DFT results

At the r²SCAN level, tetragonal Bi$_{2}$O$_{2}$Se (space group I4/mmm, #139) (-1% uniaxial strain along [100]) shows a lattice constant c of 12.31 Å, a density ρ of 9.473 g/cm^3, a mean distance to the closest neighbouring atom of 2.505 Å, a shortest O nearest-neighbour distance of 2.309 Å, a longest O bond length in the first coordination shell of 2.321 Å and a ⟨ε$_{⊥}$⟩ of 0.314 %. Experiment gives unstrained Bi2O2Se (I4/mmm) a = 3.891, c = 12.21 Å (quoted from Boller 1973).
At the r²SCAN level, tetragonal Nb$_{5}$Mo$_{3}$ (space group P4/mmm, #123) (-2% biaxial strain in the (100) plane) shows a lattice constant c of 12.75 Å, a density ρ of 9.425 g/cm^3, a mean distance to the closest neighbouring atom of 2.755 Å, a shortest Mo nearest-neighbour distance of 2.745 Å, a longest Mo bond length in the first coordination shell of 2.781 Å and a strain perpendicular to the (100) plane of 1.563 %.
According to r²SCAN, SrAgCuSi2 (space group F222) has a lattice constant c of 10.21 Å, a density ρ of 5.576 g/cm^3, a mean distance to the closest neighbouring atom of 2.617 Å and an average distance between Sr and its 16 nearest neighbours of 3.295 Å.
According to HSE, PbFe2S4 (space group I4/m) (remark: doubtful: two programs disagree under PBEsol) has a lattice constant c of 5.738 Å.
At the r²SCAN level, monoclinic RuCoGa$_{2}$ (space group C2/m, #12) shows a lattice constant c of 2.975 Å, a density ρ of 9.866 g/cm^3, a mean distance to the closest neighbouring atom of 2.539 Å and an average distance between Ru and its 8 nearest neighbours of 2.539 Å.
At the r²SCAN level, tetragonal Ti$_{3}$Mo (space group P4/nmm, #129) (remark: doubtful: two programs disagree under PBEsol) shows a lattice constant c of 13.12 Å.
According to r²SCAN, rhombohedral Al$_{4}$C$_{3}$ (+2.4% uniaxial strain along [11-20]) has a lattice constant c of 24.87 Å, a density ρ of 2.948 g/cm^3, a mean distance to the closest neighbouring atom of 1.960 Å, a shortest Al nearest-neighbour distance of 1.914 Å, a longest Al bond length in the first coordination shell of 2.201 Å and a ⟨ε$_{⊥}$⟩ of -0.499 %. Experiment gives unstrained Al4C3 (D71, R-3m) a = 3.339, c = 24.996 Å and a density of 2.95 g/cm³.
At the rev-vdW-DF2 level, LiHSe (space group Amm2) (remark: doubtful) shows a lattice constant c of 7.249 Å.
According to r²SCAN, CsRbOsO2F4 (space group Cm) (+3% biaxial strain in the (001) plane) (remark: doubtful: two programs disagree under PBEsol) has a lattice constant c of 4.767 Å, a shortest Cs nearest-neighbour distance of 3.071 Å and a longest Cs bond length in the first coordination shell of 3.353 Å.
According to r²SCAN, trigonal Hg$_{3}$Zn$_{3}$S$_{4}$Se$_{2}$ (space group P3m1, #156) (remark: doubtful: two programs disagree under PBEsol) has a lattice constant c of 20.12 Å.
At the r²SCAN level, rhombohedral MgCdZn$_{2}$S$_{4}$ (space group R3m, #160) (-3.6% uniaxial strain along [11-20]) shows a lattice constant c of 39.15 Å, a density ρ of 3.833 g/cm^3, a mean distance to the closest neighbouring atom of 2.364 Å, a shortest Cd nearest-neighbour distance of 2.482 Å, a longest Cd bond length in the first coordination shell of 2.530 Å and a ⟨ε$_{⊥}$⟩ of 1.101 %.
At the HSE06+D3 level, hexagonal GaBNAs (space group P$\bar{6}$m2, #187) (remark: doubtful: two programs disagree under rev-vdW-DF2) shows a lattice constant c of 7.227 Å.
According to HSE, tetragonal Zn$_{4}$SeSPo$_{2}$ (space group I$\bar{4}$, #82) (+1% uniaxial strain along [110]) has a lattice constant c of 11.76 Å, a density ρ of 6.223 g/cm^3, a mean distance to the closest neighbouring atom of 2.484 Å, a shortest Zn nearest-neighbour distance of 2.384 Å and a longest Zn bond length in the first coordination shell of 2.748 Å.
According to r²SCAN, tetragonal Au$_{2}$PdZn (space group P4/mmm, #123) (remark: doubtful) has a lattice constant c of 6.980 Å.
At the r²SCAN level, La3CuSnSe7 (space group P63) (ε_[11-20] = -4.5%, uniaxial) shows a lattice constant c of 6.709 Å, a density ρ of 5.987 g/cm^3, a mean distance to the closest neighbouring atom of 2.574 Å, a shortest Sn nearest-neighbour distance of 2.528 Å, a longest Sn bond length in the first coordination shell of 2.548 Å and a ⟨ε$_{⊥}$⟩ of 2.205 %. In the lab, unstrained La3CuSnSe7 (hexagonal, P63) shows a = 10.721, c = 6.277 Å and a density of 6.1208 g/cm³ (calculated from X-ray cell).
At the r²SCAN level, tetragonal MgZn$_{3}$O$_{4}$ (space group I$\bar{4}$2m, #121) (+0.5% uniaxial strain along [100]) shows a lattice constant c of 9.084 Å, a density ρ of 4.984 g/cm^3, a mean distance to the closest neighbouring atom of 1.967 Å, a shortest Mg nearest-neighbour distance of 1.960 Å, a longest Mg bond length in the first coordination shell of 1.960 Å and a ⟨ε$_{⊥}$⟩ of -0.220 %.